{"compound": "magnesium platinum molybdenum oxide (MgPtMoO6)", "space_group": "P312", "method": "r²SCAN", "ρ_calc [g/cm3]": 6.82, "E_hull (compound itself excluded from the hull) [meV/atom]": 142, "cohesive energy [eV atom⁻¹]": 5.07}
{"compound": "TiV2C2", "space_group": "R-3m", "method": "r²SCAN", "ρ_calc [g/cm3]": 5.46, "E_hull (compound itself excluded from the hull) [meV/atom]": 8, "cohesive energy [eV atom⁻¹]": 6.59, "D(EF) [per eV per atom]": 0.29}
{"compound": "Ca5Ga6V4O24", "space_group": "I4122", "method": "HSE", "theoretical direct band gap [eV]": 4.59, "ρ_calc [g/cm3]": 4.27, "E_hull (compound itself excluded from the hull) [meV/atom]": 28}
{"compound": "NiAg2SiSe4", "space_group": "P1", "method": "r2SCAN+rVV10", "largest site-resolved magnetic moment [Bohr magnetons]": 1.31, "μ0M [T]": 0.00, "energy of the lowest non-ferromagnetic order relative to the ferromagnetic state [meV per magnetic atom]": -12}
{"compound": "YIrO4", "space_group": "P21/c", "method": "r²SCAN", "formation energy [eV atom⁻¹]": -2.11}
{"compound": "Mn2GeSi", "space_group": "P21", "method": "r²SCAN", "largest site-resolved magnetic moment [Bohr magnetons]": 2.38, "μ0M [T]": 0.98, "magnitude of the spin polarization at the Fermi level [%]": 32, "energy of the lowest non-ferromagnetic order relative to the ferromagnetic state [meV per magnetic atom]": 28, "experiment": "MnSi0.5Ge0.5 (alloy, B20 cubic chiral, P213): saturation moment per atom 0.5 μB (high-field magnetization)"}
{"compound": "Pr4Th6H6Se15", "space_group": "P-6", "method": "r²SCAN", "remark": "4f levels left out", "theoretical energy band gap [eV]": 1.35}
{"compound": "LiIr4Bi12 intermetallic", "space_group": "Im-3", "method": "r2SCAN+rVV10", "ρ_calc [g/cm3]": 11.88, "E_hull (compound itself excluded from the hull) [meV/atom]": 22, "cohesive energy [eV atom⁻¹]": 3.76, "D(EF) [per eV per atom]": 0.25}